[CAM-B3LYP] trigonal SrCd2Sb2 (P-3m1, No. 164), geometry: r2SCAN-rVV10: calculated bandgap = 2.71 eV
[HSE06] zinc-blende aluminium antimonide: aggregate shear modulus = 33.0 GPa, polycrystalline elastic modulus E = 82.9 GPa, aggregate Poisson's ratio = 0.254, elastic stiffness c11 = 87.1 GPa, elastic stiffness c12 = 40.5 GPa, elastic stiffness c13 = 40.5 GPa; vs experimental value: shear modulus = 31.1 GPa (zincblende, isotropic polycrystal average), Young's modulus = 83 GPa (polycrystal, 298 K), Poisson's ratio = 0.26 (polycrystal, 298 K), C11 = 89.4 GPa (300 K), C12 = 43.4 GPa
[G₀W₀@HSE06] rock-salt strontium monotelluride (Fm-3m, No. 225), geometry: r2SCAN-rVV10: calculated bandgap = 3.37 eV; vs experimental value: smallest direct gap = 3.6 eV (optical spectroscopy)
[BEEF-vdW] orthorhombic palladium diselenide: lattice parameter a = 5.842 Å, b-axis lattice constant = 5.989 Å, lattice constant c = 8.353 Å; vs experimental value: a = 5.77, b = 5.91, c = 7.73 Å (orthorhombic puckered pentagonal layered, single crystal, 300 K, Pbca setting, single-crystal X-ray diffraction, on the paper's own axes)
[HSE06, corrected for spin-orbit coupling] zvyagintsevite (Pd3Pb): enthalpy of formation = -0.42 eV/atom; vs experimental value: formation enthalpy = -118 kJ/mol, or -0.307 eV per atom (give or take 0.032, by direct synthesis calorimetry)
[r²SCANh] orthorhombic vanadia (Pmmn, No. 59), geometry: r2SCAN-rVV10: calculated minimum direct band gap = 3.26 eV; vs experimental value: smallest direct gap = 2.3 eV (powder, diffuse reflectance)
[r²SCAN0] BiMn2O5 (Pbam): average volume per atom = 11.4 Å3/atom; vs experimental value: volume = 11.59 Å³/atom (diffraction)
[HSEsol] spinel LiTi2O4 (Fd-3m, No. 227): calculated minimum direct band gap = 0.37 eV